{"compound": "trigonal silver aluminum disulfide (AgAlS2)", "space_group": "P3m1", "method": "PBE+D3(BJ)", "cell volume per atom [Å³/atom]": 18, "observed": "volume = 18.14 Å³/atom (diffraction)"}
{"compound": "rhombohedral AlBiPAs", "space_group": "R3m", "method": "r2SCAN", "E_form [eV per atom]": -0.2}
{"compound": "trigonal Al2InP2As", "space_group": "P3m1", "method": "SevenNet-l3i5 (machine-learned potential)", "lowest q = 0 optical phonon frequency ν_opt (minus sign if imaginary) [cm^-1]": 60.46}
{"compound": "Ru4GeSi3", "space_group": "R3", "method": "HSE06@PBE", "calculated lowest direct bandgap [eV]": 0.418}